crystal	symmetry	case	measured	method	remark	result
orthorhombic ordered HgBr1.25Cl0.25I0.5	Fmm2	-	-	r²SCAN+D4	doubtful: it includes the strain energy of another functional's geometry	excess enthalpy over a mechanical mixture of Pmm2 Hg2Br3I and Pmm2 Hg2Cl3I 1.082 meV atom⁻¹
monoclinic MgCd2Ge3As6	C2	-	-	r2SCAN	-	V/N 25.1 Å^3/atom
tetragonal Cu3AgCl4	I-42m	+1.6% biaxial strain in the (001) plane	-	LDA	-	calculated Eg^dir 0.215 eV
cubic TiVCr4	F-43m	on the lattice of TiTaCr4	-	r2SCAN	without LO-TO splitting	maximum zone-center phonon frequency (no LO-TO splitting) 405 cm⁻¹
tetragonal AgAlSnS4	I-4	+0.8% biaxial strain in the (001) plane	-	PBEsol	-	elastic strain energy 0.293 meV atom⁻¹; average of the two in-plane principal stresses (tension taken as positive) 0.251 GPa
orthorhombic CrIr5	Cmmm	on the lattice of CrCu5	-	r2SCAN	-	DOS near EF (about ±0.2 eV) 0.721 states/eV per atom
rhombohedral ordered Cd0.2Hg0.2Zn0.6Te	R3m	-	-	Stillinger-Weber (force field)	-	G_VRH 19.12 GPa; modulus of elasticity (Hill average) 50.77 GPa; single-crystal elastic constant C11 81.76 GPa; single-crystal elastic constant C12 38.47 GPa; single-crystal elastic constant C13 32.48 GPa; single-crystal elastic constant C33 73.04 GPa
MgPb5SSe5	P2/m	+4.5% biaxial strain in the (001) plane	-	HSE06	-	maximum distance from S to its first-shell neighbors 3.090 angstrom; relative change in the (001) interplanar spacing -4.199 %
cubic ordered Ga0.75Al0.25P	P-43m	-	-	GFN1-xTB (tight binding)	-	V/N 22.2 Å^3/atom
WFe4	Fmmm	-	-	HSE06	-	DOS near EF (about ±0.4 eV) 0.487 states/eV per atom; spin polarization near the Fermi level -23.61 %; largest local spin magnetic moment μ_spin 3.068 μB
tetragonal CaMgZn2Cd	I-4m2	-	-	PET-MAD-S 1.6 (machine-learned potential)	-	single-crystal elastic constant C11 48.60 GPa; single-crystal elastic constant C12 51.79 GPa; single-crystal elastic constant C13 37.33 GPa; single-crystal elastic constant C33 79.38 GPa; single-crystal elastic constant C44 30.31 GPa
hexagonal Ta2ZrN3	P-62c	-	-	LDA	doubtful: it includes the strain energy of another functional's geometry	formation enthalpy -1.69 eV atom⁻¹
Rb4I3BrF4	Amm2	+0.5% uniaxial strain along [001]	-	HSE06	-	calculated bandgap 2.61 eV
AlSCl	P21/m	-	-	r²SCAN+D3(BJ)	without LO-TO splitting	maximum zone-center phonon frequency (no LO-TO splitting) 598 cm⁻¹
tetragonal Cs2PoBrCl5	I4mm	+3% biaxial strain in the (100) plane, other dimensions held	-	DD-r²SCANH	-	calculated Eg^dir 5.591 eV
tetragonal BaMnCoP2	I-4m2	-	-	MS0	doubtful: a missing or small moment may come from starting with too little spin, or none	DOS near EF (about ±0.4 eV) 0.608 states/eV per atom
hexagonal MgTi2C	P6_3/mmc	-	-	sX-LDA	-	DOS near EF (about ±0.2 eV) 0.547 states/eV per atom
MgCd3S4	P-43m	-	-	PBEsol	-	lowest optical-branch frequency at the BZ center (negative for an imaginary mode) 48.21 cm⁻¹; average lattice thermal conductivity at 300 K 9.851 W/(m K); mean phonon thermal conductivity κph at 300 K, excluding phonon-isotope scattering 10.28 W/(m K)
hexagonal TaPdCu	P-6m2	on the lattice of TaNiCu	-	HSE06	-	calculated bandgap 0.00 eV
δ-gallium(II) selenide	P6_3mc	-1% uniaxial strain along [11-20]	unstrained GaSe (P63mc): volume = 24.41 Å³/atom (diffraction)	r²SCAN+D3(BJ)	-	V/N 24.4 Å^3/atom
ScGeO	P4/nmm	-	-	PBEsol	doubtful	DOS near EF (about ±0.2 eV) 0.373 states/eV per atom
trigonal Pb2SnSTe2	P3m1	+1.6% biaxial strain in the (0001) plane	-	PBEsol	-	elastic strain energy 3.227 meV atom⁻¹; average of the two in-plane principal stresses (tension taken as positive) 1.068 GPa
ZnIn3AsSe4	P1	-	-	PBEsol+D3	-	calculated Eg^dir 0.776 eV
tetragonal RuPd2NiGe2	P-4m2	-	-	PET-OMat-S (machine-learned potential)	-	V/N 14.7 Å^3/atom
tetragonal YOs2Al2B	P4/mmm	-	-	optB88-vdW	-	formation enthalpy -0.52 eV atom⁻¹
monoclinic ordered AgIn0.25Ga0.75Sb	Pm	-	-	SG4	-	V/N 21.1 Å^3/atom
TiAl3-type VPt3	-	+3% biaxial strain in the (100) plane, other dimensions held	-	MACE-MPA-0 (machine-learned potential)	-	lowest optical-branch frequency at the BZ center (negative for an imaginary mode) 70.92 cm⁻¹
tetragonal B2NAs	P-4m2	-	-	HSE06	-	calculated Eg^dir 0.914 eV
rhombohedral CaMgSe2	R3m	-	-	r2SCAN	-	formation enthalpy -1.79 eV atom⁻¹
hexagonal Ta2Nb3CN4	P-6m2	-	-	r2SCAN	-	calculated bandgap 0.00 eV
tetragonal CaAl2Se4	I-4	-	-	r²SCAN+D3(BJ)	-	formation enthalpy -1.36 eV atom⁻¹
cubic BaLaAuGa	F-43m	-	-	HSE06	-	formation enthalpy -0.51 eV atom⁻¹